Computed values

| formula | space group | system | expt. | functional | remark | result |
|---|---|---|---|---|---|---|
| Pb4SSe2Te | R3m | - | - | r2SCANh | - | calculated smallest direct gap 1.866 eV |
| Y3Sc2AlN6 | Cmmm | - | - | r2SCAN meta-GGA | - | formation energy -1.77 eV per atom |
| In3Te4 | R-3m | [1-100] axis strained uniaxially by -1.5% | - | HISS+SOC | - | calculated band gap 0.00 eV |
| SnGe3Si2N8 | R3m | - | - | PET-OMat-S (machine-learned potential) | - | bulk modulus 224 GPa |
| B2AsP | Cm | - | - | MS-B86bl | - | volume 12.8 Å³ per atom |
| Al6N3PAs2 | P31m | - | - | HSE06 hybrid DFT | without LO-TO splitting | highest zone-center phonon frequency 664 cm⁻¹ |
| AuCu2In | P4/mmm | - | - | DFT (PBEsol) | - | volume 15.0 Å³ per atom |
| Na2CdSnS4 | I-4 | shear strain of +2.25% between the [110] and [001] directions | - | r2SCAN+D3(BJ) | - | mean electronic relative permittivity 4.152; long-wavelength refractive index (mean over directions) 2.038 |
| ScPd2Mg2 | P-3m1 | - | - | SCAN+rVV10 | - | density of states within about 0.2 eV of the Fermi level 0.524 states/eV per atom |
| Mg2Cd4TeSSe4 | C2/m | -2.25% biaxial strain in the (001) plane, other dimensions held | - | N12 | - | lowest optical phonon at the zone centre (negative if imaginary) -37.49 cm⁻¹ |
| Cd2Mg2STe3 | P3m1 | - | - | HSE06 hybrid DFT | - | mean electron effective mass 0.18 electron masses |
| Cs4CuAg3Po4 | I-42m | - | - | r2SCAN meta-GGA | doubtful | hole mass (harmonic mean over directions) 0.510 m_e |
| FrOsF6 | R-3 | - | - | r2SCAN+rVV10 | - | volume 17.6 Å³ per atom |
| TiNbMoAl | P4mm | - | - | HSEsol | - | volume 16.0 Å³ per atom |
| ordered Sr0.5Ca0.5Br | R-3m | [1-100] axis strained uniaxially by +1.5% | - | BLYP | without LO-TO splitting | highest zone-center phonon frequency 169 cm⁻¹ |
| SrLaAg2Pb2 | P-3m1 | - | - | r2SCAN+SOC | - | calculated band gap 0.00 eV |
| Cd5MgS4Se2 | Pmm2 | - | - | SevenNet-0 (machine-learned potential) | without LO-TO splitting | highest zone-center phonon frequency 298 cm⁻¹ |
| HfZrGe2O8 | I-4 | - | - | DFT-LDA | - | mean electron effective mass 0.79 electron masses |
| Ni4InSb | C2/m | same cell size and shape as Ni4AgSb | - | DFT-LDA | - | density of states within about 0.2 eV of the Fermi level 0.631 states/eV per atom |
| Sc2ZrIn | P4/mmm | biaxial ε∥ = +2%, (001) plane | - | HSE06 hybrid DFT | - | volume 23.5 Å³ per atom |
| Si | Ia-3 | -2.4% biaxial strain in the (001) plane | - | B1WC | - | energy relative to the unstrained cell 15.35 meV/atom; mean in-plane stress, positive in tension -5.783 GPa |
| Föppl-structure lithium peroxide | - | biaxial ε∥ = +0.8%, (0001) plane | - | r2SCAN meta-GGA | - | lattice thermal conductivity across the c axis at 300 K 7.265 W/(m K) |
| NaGeP | P3m1 | - | - | vdW-DF3-opt1 | - | formation energy -0.31 eV per atom |
| LiYSe2 | P3m1 | - | - | PET-MAD-S 1.6 (machine-learned potential) | - | elastic constant C44 4.34 GPa; Poisson's ratio (Hill average) 0.332 |
| rock salt barium selenide | Fm-3m | - | formation enthalpy = -89 kcal/mol (298.15 K) | r2SCAN meta-GGA | - | formation energy -2.39 eV per atom |
| VZn3 | Cmcm | - | - | DFT-LDA | doubtful: it includes the strain energy of another functional's geometry | formation energy 0.06 eV per atom |
| Ru3InSiGe | I4/mmm | - | - | r2SCAN meta-GGA | - | density of states within about 0.4 eV of the Fermi level 0.428 states/eV per atom; shear modulus (Hill average) 67.25 GPa; Young's modulus (Hill average) 182.8 GPa; elastic constant C11 329.7 GPa; elastic constant C12 196.4 GPa; elastic constant C13 154.5 GPa |
| ordered Sc0.5Ga0.5N | R-3m | [11-20] axis strained uniaxially by +2.4% | - | evGW0@r2SCAN | - | calculated smallest direct gap 4.119 eV |
| KIrS2 | R-3m | - | - | PET-MAD-S 1.6+D3(BJ) (machine-learned potential) | - | volume 19.7 Å³ per atom |
| Mg2HfIn | P4/mmm | - | - | DFT-LDA | - | volume 19.9 Å³ per atom |
| Au5Cu | P-3m1 | - | - | r2SCAN meta-GGA | - | density of states within about 0.2 eV of the Fermi level 0.276 states/eV per atom; Drude plasma energy (mean over directions) 8.639 eV; Drude plasma energy (in the basal plane) 8.966 eV; Drude plasma energy (along c) 7.944 eV; resistivity times mean free path, ρλ (mean over directions) 8.747 10⁻¹⁶ Ω m²; resistivity times mean free path, ρλ (in the basal plane) 8.170 10⁻¹⁶ Ω m² |
| D03 Fe3Ga | Fm-3m | - | ordered moment = 1.7 μB (for Fe) | DFT-LDA | - | density of states within about 0.2 eV of the Fermi level 0.930 states/eV per atom; mean Fermi velocity 2.191 10⁵ m/s; spin polarisation near the Fermi level -11.47 %; largest spin moment on one atom 2.316 μB |